DFT results

When Co4P3S (Pm, no. 6) is calculated with r²SCAN+rVV10, the bulk modulus B is 175 GPa. We ran r²SCAN on KSc12Hf6C8N7Cl6 (P31m, no. 157) and found that its bulk modulus B is 86 GPa. We ran r²SCAN on LuAl23B48 (P6/mmm) and found that its bulk modulus B is 190 GPa. When VMo6S8 (P1, no. 1) is calculated with r²SCAN, the bulk modulus B is 76 GPa. We ran r²SCAN on YCu4Al8 (I4/mmm) and found that its bulk modulus B is 114 GPa. We ran r²SCAN on Li11Ti5O16 (P-1) and found that its bulk modulus B is 117 GPa. We ran PBEsol on InAlO3 (C2/m, no. 12) and found that its bulk modulus B is 152 GPa. When MoIrPd (P2/m, no. 10) is calculated with r²SCAN, the bulk modulus B is 265 GPa. We ran r²SCAN+rVV10 on TlAlAs2 (P-4m2, no. 115) and found that its bulk modulus B is 62 GPa. We ran r²SCAN+rVV10 on ScZrBi2 (P-6m2) and found that its bulk modulus B is 74 GPa. We ran r²SCAN on Ti6TaPd9 (P4/nmm, no. 129) and found that its bulk modulus B is 175 GPa. When FePt (Pmma) is calculated with r²SCAN, the bulk modulus B is 212 GPa. As measured, FePt (L1_0 tetragonal, P4/mmm) has a bulk modulus of 231 GPa (300 K, high-pressure synchrotron powder XRD). We ran r²SCAN on Y3Hf2N5 (C2/m, no. 12) and found that its bulk modulus B is 208 GPa. We ran PBEsol on Ni2RhSi6 (Immm, no. 71) and found that its bulk modulus B is 170 GPa. We ran PBEsol on Ba3BeO3(O2) (P21, no. 4) and found that its bulk modulus B is 53 GPa. We ran r²SCAN on G-phase Mg6Ni16Si7 and found that its bulk modulus B is 166 GPa.